First-principles data

When C3H20N4O10 (Fmm2) (P = 4 GPa) is calculated with HSE06+D3(BJ), the theoretical band gap Eg is 7.18 eV.

We ran r2SCAN+D3(BJ)-ATM on C16H6S6 (C2/c) (P = 1.5 GPa) and found that its orientationally averaged effective hole mass (harmonic average) is 1.084 m0.

When Mn2PdAu3 (Cmmm) is calculated with PBEsol, the ΔHf is -0.08 eV/atom.

We ran LAK on Rb2GeBr2I2 (I4/mmm) and found that its theoretical band gap Eg is 1.57 eV.

We ran LDA on LiVBr4 (P2/m) (120° magnetic spiral) and found that its largest local magnetic moment (spin contribution) is 1.678 μ_B and its energy relative to the ferromagnetically initialized solution is 18.76 meV per V atom.

When Rh4Cu2In2BC (I4/mmm) is calculated with PBEsol, the average volume per atom is 13.2 Å^3/atom.

We ran WC on Mn2Ge (P63/mmc) ((0001)-plane biaxial strain: +2.25%) and found that its strain energy per atom is 15.39 meV atom⁻¹ and its mean in-plane normal stress in the tension-positive convention is 8.963 GPa.

When Cs2BaF4 (I4/mmm) is calculated with PBEsol, the ΔHf is -3.12 eV/atom.

We ran HSE06+D3 on Bi2OS2 (P4/nmm) (at 8 GPa) and found that its theoretical band gap Eg is 1.11 eV. As measured, Bi2OS2 (P4/nmm) has an optical gap of 0.99 eV (from a Tauc plot that assumes a direct transition, at an unstated temperature, by diffuse reflectance, on a powder).

When LaIrSbO6 (P312) ((0001)-plane biaxial strain: -1.5%) is calculated with LDA (VWN), the D(E) averaged from about 0.2 eV below to about 0.2 eV above EF is 0.633 states/eV per atom, the degree of spin polarisation around EF is -63.43 % and the largest local magnetic moment (spin contribution) is 0.497 μ_B.

We ran PBEsol on Lu2C2N4O (C2/c) ((001)-plane biaxial strain: -0.5%) and found that its theoretical band gap Eg is 3.44 eV.

We ran PBEsol on Si2CO6 (C222) (remark: doubtful) and found that its orientationally averaged effective hole mass (harmonic average) is 2.431 m0.

We ran r2SCAN on LuGa2 (P6/mmm) and found that its average volume per atom is 18.8 Å^3/atom.

We ran LDA on HfV2WO10 (P4) (P = 10 GPa) (remark: doubtful) and found that its electron band mass is 1.35 m0.

When Cu3AgCd2Si2Se8 (C2) is calculated with OFR2, the orientationally averaged effective hole mass (harmonic average) is 0.243 m0.

When Li2SiO3 (Cmc21) (uniaxial [010] strain of +2.4%) is calculated with PET-MAD-S 1.6+D3(BJ) (machine-learned potential), the strain energy per atom is 2.124 meV atom⁻¹ and the uniaxial normal stress (compression negative) is 2.960 GPa.

When WMoO6 (Cmmm) is calculated with r2SCAN, the theoretical smallest direct gap is 0.535 eV.

When Sc2PdCu2 (I4/mmm) is calculated with vdW-DF, the theoretical band gap Eg is 0.00 eV.

We ran LDA on CO2 (P42/mnm) and found that its average volume per atom is 11.4 Å^3/atom. In experiments on CO2 (Pa-3), the volume is 14.82 Å³/atom (150 K, diffraction).

When BaSrSn4O6 (Amm2) is calculated with HSE06, the average volume per atom is 19.8 Å^3/atom.

We ran PET-MAD-S 1.6 (machine-learned potential) on Pb3Te2Br2 (C2/m) ((001)-plane biaxial strain: -1.5%) and found that its average volume per atom is 37.8 Å^3/atom.

When SrMg2Ag4 (I4/mmm) (uniaxial [110] strain of +3%) is calculated with LDA (remark: doubtful), the D(E) averaged from about 0.2 eV below to about 0.2 eV above EF is 0.338 states/eV per atom.

We ran r2SCAN on thortveitite-type Mn2As2O7 (in the ferromagnetic phase) and found that its net magnetization is 0.91 Bohr magnetons per atom.

We ran PBEsol on BeHg2SSe2 (Imm2) and found that its ΔHf is -0.35 eV/atom.